DFT results

Calculations on monoclinic ScOF [P21/c] (temperature: 300) with Boltzmann equation in r²SCAN yield a mean lattice thermal conductivity in r2SCAN at 300 K of 8 W/(m K), a lattice thermal conductivity in its worst direction at 300 K by the Boltzmann equation in r2SCAN of 6.45 W/(m K), a ratio of the best direction's lattice thermal conductivity to the worst's at 300 K by the Boltzmann equation in r2SCAN of 1.46, a mean width of the phonons, as a share of their frequency, at 300 K by the Boltzmann equation in r2SCAN of 1.86 % and a share of the lattice thermal conductivity that is tunnelling between modes at 300 K by the Boltzmann equation in r2SCAN of 6.94 %.
Calculations on Cs1 O8 Ta3 [No. 167] (temperature: 300) with Boltzmann equation in r²SCAN yield a mean lattice thermal conductivity in r2SCAN at 300 K of 2.33 W/(m K), a lattice thermal conductivity in its worst direction at 300 K by the Boltzmann equation in r2SCAN of 1.77 W/(m K), a ratio of the best direction's lattice thermal conductivity to the worst's at 300 K by the Boltzmann equation in r2SCAN of 1.96, a mean width of the phonons, as a share of their frequency, at 300 K by the Boltzmann equation in r2SCAN of 1.20 % and a share of the lattice thermal conductivity that is tunnelling between modes at 300 K by the Boltzmann equation in r2SCAN of 7.44 %.
With Boltzmann equation in r²SCAN, we obtain for I1 La1 Mg1 O6 [No. 149] (temperature: 300) a mean lattice thermal conductivity in r2SCAN at 300 K of 6.3 W/(m K), a lattice thermal conductivity in its worst direction at 300 K by the Boltzmann equation in r2SCAN of 6.22 W/(m K), a ratio of the best direction's lattice thermal conductivity to the worst's at 300 K by the Boltzmann equation in r2SCAN of 1.03, a mean width of the phonons, as a share of their frequency, at 300 K by the Boltzmann equation in r2SCAN of 1.42 % and a share of the lattice thermal conductivity that is tunnelling between modes at 300 K by the Boltzmann equation in r2SCAN of 3.00 %.
Calculations on Ge1 Mn3 O8 [No. 65] (temperature: 300) with Boltzmann equation in r²SCAN (remark: without scattering by spins) yield a mean lattice thermal conductivity in r2SCAN at 300 K of 43.4 W/(m K), a lattice thermal conductivity in its worst direction at 300 K by the Boltzmann equation in r2SCAN of 34.52 W/(m K) and a ratio of the best direction's lattice thermal conductivity to the worst's at 300 K by the Boltzmann equation in r2SCAN of 1.68.
With Boltzmann equation in r²SCAN, we obtain for GeO2 [P-31m] (temperature: 300) a mean lattice thermal conductivity in r2SCAN at 300 K of 22.2 W/(m K), a lattice thermal conductivity in its worst direction at 300 K by the Boltzmann equation in r2SCAN of 20.78 W/(m K), a ratio of the best direction's lattice thermal conductivity to the worst's at 300 K by the Boltzmann equation in r2SCAN of 1.21, a mean width of the phonons, as a share of their frequency, at 300 K by the Boltzmann equation in r2SCAN of 1.15 % and a share of the lattice thermal conductivity that is tunnelling between modes at 300 K by the Boltzmann equation in r2SCAN of 1.87 %. Experiment gives GeO2 (P42/mnm) a thermal conductivity of 52.9 W/(m K) (film, 1100 nm, along c, 300 K, time-domain thermoreflectance).
With Boltzmann equation in r²SCAN, we obtain for K1 Li1 Na1 P7 [No. 61] (temperature: 300) a mean lattice thermal conductivity in r2SCAN at 300 K of 0.32 W/(m K), a mean width of the phonons, as a share of their frequency, at 300 K by the Boltzmann equation in r2SCAN of 7.30 % and a share of the lattice thermal conductivity that is tunnelling between modes at 300 K by the Boltzmann equation in r2SCAN of 67.00 %.
With Boltzmann equation in r²SCAN, we obtain for O4 Sn1 Zr1 [No. 65] (temperature: 300) a mean lattice thermal conductivity in r2SCAN at 300 K of 29.4 W/(m K), a lattice thermal conductivity in its worst direction at 300 K by the Boltzmann equation in r2SCAN of 23.71 W/(m K), a ratio of the best direction's lattice thermal conductivity to the worst's at 300 K by the Boltzmann equation in r2SCAN of 1.66, a mean width of the phonons, as a share of their frequency, at 300 K by the Boltzmann equation in r2SCAN of 1.28 % and a share of the lattice thermal conductivity that is tunnelling between modes at 300 K by the Boltzmann equation in r2SCAN of 1.14 %.
With Boltzmann equation in r²SCAN, we obtain for Ge1 O4 Ti1 [No. 65] (temperature: 300) a mean lattice thermal conductivity in r2SCAN at 300 K of 19.5 W/(m K), a lattice thermal conductivity in its worst direction at 300 K by the Boltzmann equation in r2SCAN of 13.74 W/(m K), a ratio of the best direction's lattice thermal conductivity to the worst's at 300 K by the Boltzmann equation in r2SCAN of 2.07, a mean width of the phonons, as a share of their frequency, at 300 K by the Boltzmann equation in r2SCAN of 2.33 % and a share of the lattice thermal conductivity that is tunnelling between modes at 300 K by the Boltzmann equation in r2SCAN of 2.43 %.
With Boltzmann equation in r²SCAN, we obtain for chalcopyrite-type BeSiP<sub>2</sub> (temperature: 300) a mean lattice thermal conductivity in r2SCAN at 300 K of 126.2 W/(m K), a lattice thermal conductivity in its worst direction at 300 K by the Boltzmann equation in r2SCAN of 123.55 W/(m K), a ratio of the best direction's lattice thermal conductivity to the worst's at 300 K by the Boltzmann equation in r2SCAN of 1.06, a mean width of the phonons, as a share of their frequency, at 300 K by the Boltzmann equation in r2SCAN of 0.24 % and a share of the lattice thermal conductivity that is tunnelling between modes at 300 K by the Boltzmann equation in r2SCAN of 0.39 %.
With Boltzmann equation in r²SCAN, we obtain for Pt1 Si1 Ti1 [No. 216] (temperature: 300) a mean lattice thermal conductivity in r2SCAN at 300 K of 28.9 W/(m K), a lattice thermal conductivity in its worst direction at 300 K by the Boltzmann equation in r2SCAN of 28.94 W/(m K), a ratio of the best direction's lattice thermal conductivity to the worst's at 300 K by the Boltzmann equation in r2SCAN of 1.00, a mean width of the phonons, as a share of their frequency, at 300 K by the Boltzmann equation in r2SCAN of 0.41 % and a share of the lattice thermal conductivity that is tunnelling between modes at 300 K by the Boltzmann equation in r2SCAN of 0.81 %.
Calculations on SiO2 [C2/m] (temperature: 300) with Boltzmann equation in r²SCAN yield a mean lattice thermal conductivity in r2SCAN at 300 K of 5.28 W/(m K), a lattice thermal conductivity in its worst direction at 300 K by the Boltzmann equation in r2SCAN of 4.17 W/(m K), a ratio of the best direction's lattice thermal conductivity to the worst's at 300 K by the Boltzmann equation in r2SCAN of 1.63, a mean width of the phonons, as a share of their frequency, in r2SCAN at 300 K of 1.3 % and a share of the lattice thermal conductivity that is tunnelling between modes at 300 K by the Boltzmann equation in r2SCAN of 18.00 %. In the lab, SiO2 (amorphous, vitreous silica) shows a thermal conductivity of 1.4 W/(m K) (298 K).
With Boltzmann equation in r²SCAN, we obtain for Al6 Ni5 O14 [No. 12] (temperature: 300) (remark: without scattering by spins) a mean lattice thermal conductivity in r2SCAN at 300 K of 15.0 W/(m K), a lattice thermal conductivity in its worst direction at 300 K by the Boltzmann equation in r2SCAN of 9.66 W/(m K) and a ratio of the best direction's lattice thermal conductivity to the worst's at 300 K by the Boltzmann equation in r2SCAN of 2.26.